First-principles data

We ran rev-vdW-DF2 on Hf2SnGeO8 (Cmmm) (-0.75% biaxial strain in the (010) plane) and found that its calculated energy gap is 2.09 eV.
When Sb2S (Cmce) (at 4 GPa) is calculated with PBEsol, the unit-cell edge length a is 3.728 angstrom, the lattice parameter b is 13.47 angstrom, the lattice constant c is 10.93 angstrom, the mass per unit volume is 6.669 g/cm³, the mean nearest-neighbour distance is 2.649 angstrom and the shortest Sb–neighbor distance in the first coordination shell is 2.530 angstrom.
When tetragonal ZrHfN2 (P4/mmm, tetragonal) is calculated with PBE, the formation energy per atom is -1.76 eV/atom.
When orthorhombic TiSi (titanium monosilicide) (Cmmm, orthorhombic) (+3% (001) biaxial strain) is calculated with PBE, the electronic density of states near the Fermi level (within about 0.2 eV) is 0.647 states/eV per atom and the mean in-plane normal stress in the tension-positive convention is 5.205 GPa.
When In3GaP4 (Cm) is calculated with HSE06@PBE, the calculated energy gap is 1.15 eV. Experimentally, In0.75Ga0.25P (P63mc) has a band gap of 1.6 eV (nanostructure, 10 K, photoluminescence assigned to band-to-band emission).
When nitratine (sodium nitrate) (R-3c, rhombohedral) (at 8 GPa) is calculated with PBEsol (remark: doubtful), the hole effective mass (harmonic mean over directions) is 6.611 mₑ.
We ran PBEsol on pyrite-type osmium diselenide and found that its atomic volume is 17.5 Å3/atom. Experiment gives OsSe2 (Pa-3) a volume of 17.52 Å³/atom (diffraction).
We ran PBE on Hf3TiN4 (Pm-3m) (+0.5% uniaxial strain along [111]) and found that its electronic density of states near the Fermi level (within about 0.2 eV) is 0.398 states/eV per atom, its elastic strain energy is 0.199 meV per atom and its uniaxial tensile stress (negative in compression) is 1.556 GPa.
When trigonal HfSiC2 (P3m1, trigonal) is calculated with WC, the me* is 0.59 mₑ.
We ran PBE on a sheet of Hf2ZrSe6 (+3% biaxial strain in its plane) and found that its hole effective mass (harmonic mean over directions) is 0.168 mₑ.
When cubic RuGe (F-43m, cubic) is calculated with PBEsol, the formation energy per atom is 0.60 eV/atom.
When orthorhombic NiFeB2 (Pmn2_1, orthorhombic) (-1.2% (001) biaxial strain) is calculated with PET-MAD-S 1.6 (machine-learned potential), the atomic volume is 7.6 Å3/atom.
When orthorhombic Sn2Ni2CuAg3 (Amm2, orthorhombic) is calculated with PBEsol (remark: doubtful), the electronic density of states near the Fermi level (within about 0.2 eV) is 0.452 states/eV per atom.
When orthorhombic SnGe2SiO8 (Pmmn, orthorhombic) is calculated with LDA, the calculated energy gap is 1.82 eV.
When hexagonal NbPF (P-6m2, hexagonal) is calculated with PBE+D3(BJ), the atomic volume is 15.5 Å3/atom.
We ran PET-MAD-S 1.6+D3(BJ) (machine-learned potential) on AuAgBrI (P3m1) and found that its formation energy per atom is -0.25 eV/atom.